DFT results

Experimentally, CuInTe2 (I-42d) has a thermal conductivity of 6.2 W/(m K) (295 K) and a thermal conductivity of 5.64 W/(m K) (polycrystal, 295 K, less the electrons' part, laser flash). Experimentally, CuInTe2 (chalcopyrite, I-42d) has a thermal conductivity of 4.9 W/(m K) (300 K).
Q: What does PET-MAD-S 1.6 (machine-learned potential) give for copper indium ditelluride in R3m?
A: The mean lattice thermal conductivity at 300 K is 3.688 W/(m K), the lattice thermal conductivity across the c axis at 300 K is 4.312 W/(m K), the lattice thermal conductivity along the c axis at 300 K is 2.442 W/(m K) and the mean lattice thermal conductivity at 300 K with a single isotope of each element is 3.709 W/(m K).

Task: estimate the r²SCAN+rVV10 result for NiCaSi2 in R3m.
Answer: density of states within about 0.2 eV of the Fermi level 0.310 states/eV per atom and mean Fermi velocity 5.260 10⁵ m/s